First-principles data

When the rhombohedral ordered Hg₀.₅Zn₀.₅S₀.₅Se₀.₅(11-20) surface (R3m) (t_film = 8.1 Å) is calculated with HSE06@PBE, the electron affinity is 4.23 eV.
We ran r²SCAN+rVV10 on a two-dimensional structure of trigonal SnGe₂S₃Se₃ (P31m) (1L) (remark: doubtful) and found that its electron affinity is 5.39 eV.
Measurements on the (10-10) surface of GaN (P63mc) find an electron affinity of 4.06 eV ((10-10) face, scanning tunnelling spectroscopy in vacuum). We ran DFT (LDA) on a (10-10)-oriented surface of GaN (gallium nitride) (t_film = 8.3 Å) and found that its electron affinity is 4.31 eV.
We ran SCAN on a (11-20)-oriented surface of trigonal MgGeN₂ (magnesium germanium nitride) (P3m1) (t_film = 11.2 Å) and found that its electron affinity is 4.03 eV.
We ran DFT (LDA) on a two-dimensional structure of monoclinic lead tin oxide (PbSnO₂) (P2₁/m) (2-layer-thick film) and found that its electron affinity is 3.03 eV.
We ran DFT (LDA) on the hexagonal germanium dioxide(0001) surface (t_film = 9.6 Å) and found that its electron affinity is 5.31 eV.
We ran DFT-PBE on the (11-20) surface of CdZn4Se5 (R3m) (4.1 Å film) and found that its electron affinity is 3.60 eV.
We ran DFT-r2SCAN on a sheet of Pt4SeS7 (P3m1) (3 layers) (remark: doubtful) and found that its electron affinity is 5.11 eV.
As measured, HfO2 (phase not stated) has an electron affinity of 2.7 eV. When the (010) surface of HfO2 (Pca21) (10.0 Å film) is calculated with revPBE, the electron affinity is 3.41 eV.
We ran DFT (LDA) on the 4H-silicon carbide(10-10) surface (film thickness: 10.7 Å, termination: H) and found that its electron affinity is 2.60 eV.
When a sheet of WMoS4 (Pmma) (2 layers) is calculated with PBE+D3(BJ), the electron affinity is 4.19 eV.
When a two-dimensional structure of rhombohedral GeTiO₃ (R-3) (2-layer-thick film) is calculated with DFT (LDA), the electron affinity is 4.20 eV.
When the trigonal ordered In₀.₅Al₀.₅N(11-20) surface (P3m1) (t_film = 8.3 Å) is calculated with DFT-PBE, the electron affinity is 4.32 eV.
We ran DFT-PBE on the rhombohedral Ga₅N₂P₂As(11-20) surface (R3m) (t_film = 5.4 Å) and found that its electron affinity is 4.41 eV.
We ran DFT-PBEsol on a neutral tellurium-site vacancy (next to 3 Ge and 3 Sb) in a sheet of GeSb₂SeTe₃ (calculated in a cell of 28 atoms) (remark: doubtful) and found that its electron affinity is 5.41 eV.
Experiment gives Sb2Se3 (Pnma) an electron affinity of 4.15 eV. When a sheet of Sb2Se3 (Pnma) (1 layer) is calculated with PBEsol+D3, the electron affinity is 4.25 eV.